Computed values

TaNbVN3 (P3m1), -1% [1-100] uniaxial strain
functional: PET-OMAD-S (machine-learned potential)
atomic volume: 9.9 Å³/atom

TiNbGe2 (Cmmm), biaxially strained by -1% in the (001) plane
functional: PBEsol
atomic volume: 15.9 Å³/atom

Pb2ZrTiO6 (P4mm)
functional: r²SCAN
formation energy: -2.67 eV/atom

Ag2PdPbO4 (I-4m2), P = 4.5 GPa
functional: PBEsol
atomic volume: 12.8 Å³/atom

SnPtSe4, isolated sheet
functional: rVV10
calculated band-gap energy: 0.79 eV

ordered CdS0.75Se0.25 (P3m1)
functional: PBEsol
lowest zone-center optical phonon frequency (negative if imaginary): 19.00 1/cm

Sn2GeSiO8 (I-4)
functional: HSE06@PBE
calculated band-gap energy: 3.39 eV

NdCoAs (Pnma)
functional: PBE
unit cell dimension a: 7.111 Å
b: 4.255 Å
cell parameter along the c axis: 7.477 Å

Ti2HfCN2 (I4mm)
functional: PET-MAD-S 1.6 (machine-learned potential)
B0: 244 GPa

ZnSnSb2 (P-4m2)
functional: LDA
atomic volume: 29.9 Å³/atom

In4SbP3 (P-43m)
functional: LDA
atomic volume: 26.9 Å³/atom

Ta3SbS10 (P4mm)
functional: PET-OMat-S (machine-learned potential)
remark: without LO-TO splitting
highest Γ-point phonon frequency: 497 1/cm

YSc4N5 (C2/m)
functional: r2SCANh
calculated band-gap energy: 0.96 eV

Cu2MnSnTe4 (I-42m)
functional: PBEsol
density: 5.977 g/cc
nearest-neighbor distance averaged over all atoms: 2.594 Å
unit cell dimension a: 6.084 Å
cell parameter along the c axis: 12.18 Å
average of the 4 shortest interatomic distances from the Te site: 2.640 Å
observed: a = 6.049, c = 12.098 Å (tetragonal)

Sb2SeTe2, isolated sheet, +3% uniaxial strain along the shortest lattice vector, other dimensions fixed
functional: r²SCAN
conduction band minimum below the vacuum level: 4.62 eV

TaMo2N3 (P-6m2), +2% uniaxial strain along [0001], other dimensions held
functional: PBEsol
mean density of states in a window of roughly ±0.4 eV centred on EF: 0.414 states/eV per atom
total energy per atom referenced to zero strain: 10.09 meV atom⁻¹
σ_uniaxial (tensile > 0): 15.41 GPa

ThInTe (P4/nmm), in the unit cell of ThBiTe
functional: r²SCAN
B0: 53 GPa

GeInSb3Te7 (P3m1)
functional: rev-vdW-DF2
mean density of states in a window of roughly ±0.4 eV centred on EF: 0.207 states/eV per atom

ZrTiN2 (P4/mmm)
functional: PBE
θD^el: 757.2 K

YPdIn (F-43m)
functional: PBEsol
mean density of states in a window of roughly ±0.2 eV centred on EF: 1.434 states/eV per atom
average band velocity magnitude at EF: 2.661 10⁵ m/s

In3B5N8 (P3m1)
functional: PET-OMat-S (machine-learned potential)
remark: doubtful: it includes the strain energy of another functional's geometry
formation energy: 0.16 eV/atom

LaTiO2Te (P4/mmm)
functional: r²SCAN
mean density of states in a window of roughly ±0.2 eV centred on EF: 0.355 states/eV per atom
spin polarization around the Fermi energy: 60.63 %

face-centered cubic Pd
functional: optB88-vdW
single-crystal elastic constant C44: 66.15 GPa
ν_VRH: 0.391
aggregate compressional wave velocity VP: 4.404 km s⁻¹
polycrystalline transverse sound velocity: 1.863 km s⁻¹
θD^el: 252.7 K
observed: C44 71.7 GPa (single crystal, 300 K, adiabatic), Poisson's ratio 0.39 (296 K, annealed), longitudinal speed of sound 4540 m/s (fcc, 293 K), transverse speed of sound 1900 m/s, or 1.9 km/s (fcc), Debye temperature 274 K (compiled low-temperature limit)

ordered AlP0.5As0.5 (R-3m)
functional: MACE-MPA-0 (machine-learned potential)
formation energy: -0.28 eV/atom

Ni2InSb (Pmn2_1), -1% [100] uniaxial strain
functional: PBE
mean density of states in a window of roughly ±0.2 eV centred on EF: 0.364 states/eV per atom
total energy per atom referenced to zero strain: 0.317 meV atom⁻¹
σ_uniaxial (tensile > 0): -0.477 GPa

ordered Ga0.75Al0.25N (P3m1)
functional: PBEsol+D3
atomic volume: 11.4 Å³/atom

ordered Zr0.25Ti1.75N (Cm), biaxially strained by +2% in the (001) plane
functional: r²SCAN
mean density of states in a window of roughly ±0.4 eV centred on EF: 0.484 states/eV per atom

Fe5Mo3 (Im-3m), biaxially strained by +2.4% in the (111) plane
functional: PBE
atomic volume: 13.5 Å³/atom

Al2GaP2As (Cm)
functional: AM05
hole effective mass (harmonic mean over directions): 0.353 m0

Ni2OSBr2 (Pmm2), P = 1.5 GPa
functional: LDA
magnetic moment: 0.07 μB/atom

SrHF (F-43m)
functional: PBEsol
lowest zone-center optical phonon frequency (negative if imaginary): 221.5 1/cm
average ε∞: 2.827
polarization-averaged long-wavelength refractive index: 1.681
optical anisotropy Δn (ne − no): 0.000

RbBa2PCl2 (P-6m2)
functional: PBE0
calculated direct gap Eg,dir: 2.636 eV